Simulation summary

1. LuSi2 (P6/mmm): PBE D(E) averaged from about 0.2 eV below to about 0.2 eV above EF 0.550 states/eV per atom, average Fermi velocity 6.943 10⁵ m/s
2. monoclinic zirconia (P2₁/c, No. 14), (010)-oriented surface, 10.5 Å film: PBE average nearest-neighbor distance 2.044 Å, slab thickness between the outermost nuclei 9.469 Å, separation of the closest pair of atoms 1.927 Å
3. hexagonal tungsten carbide (P6̄m2, No. 187): PBEsol cell length a 2.898 Å, cell parameter along the c axis 2.828 Å [experiment: a = 2.906, c = 2.839 Å (α, hexagonal)]
4. Sn₂PbCd₃S₆ (Pm, No. 6): PBE hole effective mass mh* harmonically averaged over directions 0.563 m0, enthalpy of mixing ΔH_mix from the P21/m end members Pb₂SnS₃ and Cd₂SnS₃ 14.48 meV/atom
5. NiCoB (Ima2, No. 46), (010)-oriented surface, 7.4 Å film: PET-OMat-S (machine-learned potential) E_surf 2.9 J/m²
6. boron phosphide (P6₃/mmc, No. 194), atomically thin sheet, 1 layer: LDA IP 5.3 eV
7. Ga4Se3S (Cm), sheet, 1 layer: r2SCAN+D3(BJ) CBM effective mass 0.28 m0
8. CrTiSb₂ (P3̄m1, No. 164), (101̄0)-oriented surface, 7.0 Å film: PW91 total magnetic moment per atom 0.7 μB per atom
9. Cs3La3Si2I4 (Cc), Ca substituting for La (site 1 of 3), 1 in 6: PET-OMat-S (machine-learned potential) substitution energy E_sub 0.1 eV
10. AgLiCl₂ (R3m, No. 160): PBEsol cell length a 4.003 Å, cell parameter along the c axis 19.78 Å, ρ_calc 3.371 g/cm^3, average nearest-neighbor distance 2.407 Å, separation of the closest pair of atoms 2.363 Å
11. MnP-type chromium phosphide, (100)-oriented surface, 7.9 Å film: optB88-vdW (remark: doubtful: it includes the strain energy of another functional's geometry) E_surf 2.8 J/m²
12. GePb2 (I-4m2), neutral Ge vacancy, 30-atom cell: optB88-vdW D(E) averaged from about 0.4 eV below to about 0.4 eV above EF 0.405 states/eV per atom
13. Ta3TiGe2Si6 (C2): PBE (remark: doubtful: the average over energy may be far from the value at the Fermi level itself, and can even change the other way) D(E) averaged from about 0.4 eV below to about 0.4 eV above EF 0.342 states/eV per atom
14. Zr₂Hf₂Te₃S₂Se₃, atomically thin sheet: HSE06 (remark: doubtful: the step to a band edge, which was taken from another method's bands, may not hold here) WF 5.0 eV
15. zinc blende beryllium selenide: PBE0@PBE calculated E_gap 4.1 eV [experiment: band gap 4.2 eV]
16. CdCaF₄ (P4/mmm, No. 123), yttrium incorporated on the cadmium sublattice (Y_Cd), 1 in 4: PBE (remark: doubtful) total magnetic moment per cell 0.239 μ_B, maximum site-projected spin moment 0.072 μ_B
17. HfMoN2 (P-6m2), (11-20) surface, 3.6 Å film: PBE D(E) averaged from about 0.2 eV below to about 0.2 eV above EF 0.614 states/eV per atom
18. BaSeS (Cc, No. 9): LDA volume 29 Å3/atom
19. ReSTe (I-4m2), neutral S-on-Re antisite, 24-atom cell: LDA calculated energy separation between the highest filled and lowest empty states 0.000 eV
20. AlTi₃N₄ (P4̄3m, No. 215): PBEsol E_form -1.4 eV atom⁻¹
21. W4MoS5Se5 (Cm), neutral S-on-Se antisite (site 4 of 5), 30-atom cell, from the pure elements: LDA (remark: doubtful: it includes the strain energy of another functional's geometry) formation enthalpy -0.6 eV
22. strontium (Fm3̄m, No. 225): r2SCAN+D3(BJ) volume 55 Å3/atom [experiment: volume 56.32 Å³/atom (diffraction)]
23. ordered Hf₀.₅Zr₀.₅O₂ (P2₁, No. 4), (001)-oriented surface, 5.3 Å film: PBEsol IP 3.8 eV
24. WZ indium phosphide, (112̄0)-oriented surface, 4.1 Å film: HSE06@PBE calculated E_gap 2.7 eV [experiment: InP (P63mc): band gap 1.42 eV (nanostructure, 300 K, photoluminescence)]
25. ZnNa₆Ge₂ (C2/m, No. 12): PBEsol+D3(BJ) (remark: doubtful: it includes the strain energy of another functional's geometry) E_form -0.1 eV atom⁻¹
26. Zn₂HgSe₃ (Imm2, No. 44): MACE-MPA-0 (machine-learned potential) volume 26 Å3/atom
27. InMo₃Se₃ (P6₃/m, No. 176), (0001)-oriented surface, 11.2 Å film: PBEsol average nearest-neighbor distance 2.644 Å, slab thickness between the outermost nuclei 9.027 Å, separation of the closest pair of atoms 2.463 Å
28. NbZr₂N₃ (P3̄m1, No. 164), (101̄0)-oriented surface, 8.4 Å film: PBEsol (remark: doubtful: it includes the strain energy of another functional's geometry) E_surf 2.8 J/m²
29. Cd2SSe (P3m1): HSEsol calculated E_gap 1.5 eV
30. LiGaSe2 (I-42d), (110) surface, 4.2 Å film: HSE06@PBE calculated E_gap 3.5 eV [experiment: bulk LiGaSe2 (I-42d): band gap 3.4 eV (powder, optical band gap)]
31. ordered GaTe₀.₅Se₀.₅ (Cm, No. 8), atomically thin sheet, 1 layer: PBE+D3(BJ) average nearest-neighbor distance 2.507 Å, separation of the outermost nuclei along the surface normal 5.354 Å, cell length a 3.946 Å, unit-cell edge length b 22.91 Å
32. rock salt magnesium selenide (Fm3̄m, No. 225), (001)-oriented surface, 16.3 Å film: HSE06@PBE calculated E_gap 2.8 eV [experiment: bulk MgSe (zincblende, F-43m): band gap 4.0 eV]